First-principles data

Formula & Symmetry & System & Theory & Remark & Highest optical phonon frequency at Γ [1/cm] & measured \\
\hline
gamma-MoC & P-6m2 & -0.5% uniaxial strain along [0001] & MACE-MPA-0 (machine-learned potential) & without LO-TO splitting & 508 & - \\
WN & #186 & - & DFT (PBE) & without LO-TO splitting & 712 & - \\
Hf2NbCN2 & #44 & - & PET-MAD-S 1.6 (machine-learned potential) & without LO-TO splitting & 611 & - \\
CdBr2 & - & sheet, +1.5% biaxial strain in its plane & PET-OMat-S (machine-learned potential) & without LO-TO splitting & 161 & - \\
WO3 & #221 & -3% biaxial strain in the (110) plane & DFT (PBEsol) & without LO-TO splitting & 734 & - \\
InAlSb2 & P-4m2 & -2.25% biaxial strain in the (001) plane, other dimensions held & MACE-MPA-0 (machine-learned potential) & without LO-TO splitting & 299 & - \\
RhCuAl2 & #123 & - & PET-OMat-S (machine-learned potential) & without LO-TO splitting & 345 & - \\
Be3ZnO4 & Amm2 & +2.25% uniaxial strain along [010], other dimensions held & DFT (PBE) & without LO-TO splitting & 864 & - \\
Ti2Mo9Cu & #12 & - & SevenNet-0 (machine-learned potential) & without LO-TO splitting & 221 & - \\
WMo2 & #164 & +1% biaxial strain in the (0001) plane & DFT (PBEsol) & without LO-TO splitting & 233 & - \\
C & - & sheet, +4% uniaxial strain in its plane, at right angles to a shortest lattice vector & CHGNet 0.3.0 (machine-learned potential) & without LO-TO splitting & 1176 & - \\
LiSb2 & #63 & - & PET-MAD-S 1.6 (machine-learned potential) & without LO-TO splitting & 286 & - \\
HfNBr & #166 & on the lattice of HfNCl & r2SCAN+rVV10 & without LO-TO splitting & 644 & - \\
AlYO3 & P3m1 & - & MACE-MPA-0 (machine-learned potential) & doubtful: it relaxed to a cell whose proportions differ from the given one's by over 8%; without LO-TO splitting & 746 & - \\
K4BeAs2 & #166 & - & PET-MAD-S 1.6+D3(BJ) (machine-learned potential) & without LO-TO splitting & 809 & - \\
CdZn5Se6 & #156 & - & DFT (PBEsol) & without LO-TO splitting & 242 & - \\
K2AgVTe4 & #70 & - & PET-OMat-S+D3(BJ) (machine-learned potential) & without LO-TO splitting & 298 & - \\
ScInN2 & R-3m & +2.4% uniaxial strain along [1-100] & PET-MAD-S 1.6+D3(BJ) (machine-learned potential) & without LO-TO splitting & 607 & - \\
YScInN3 & #156 & on the lattice of YScGaN3 & DFT (PBE) & without LO-TO splitting & 633 & - \\
NiMoP2 & #194 & - & r2SCAN meta-GGA & without LO-TO splitting & 394 & - \\
ZrS2 & - & sheet, +4.8% uniaxial strain in its plane, at right angles to a shortest lattice vector & r2SCAN meta-GGA & without LO-TO splitting & 333 & - \\
gray antimony (Sb) & - & - & MACE-MPA-0 (machine-learned potential) & without LO-TO splitting & 163 & highest zone-centre phonon 155.8 cm⁻¹ (single crystal, 7 K, femtosecond pump-probe reflectivity) \\
Pb2SbI & #123 & - & DFT (PBE) & without LO-TO splitting & 99 & - \\
Sn3TlN & #221 & - & PET-OMat-S (machine-learned potential) & without LO-TO splitting & 64 & - \\